## PtHfS$_4$ in P2/m, #10, +2.4% biaxial strain in the (100) plane
GLLB-SC results
theoretical minimum direct band gap: 1.345 eV

## α-stannous selenide in Pnma, #62, -2.4% biaxial strain in the (100) plane, other dimensions held
PBE0@PBE results
theoretical minimum direct band gap: 1.446 eV
experimental value: unstrained SnSe (orthorhombic (GeS-type, Pnma)): smallest direct gap 1.07 eV (single crystal, 20 K, photoreflectance)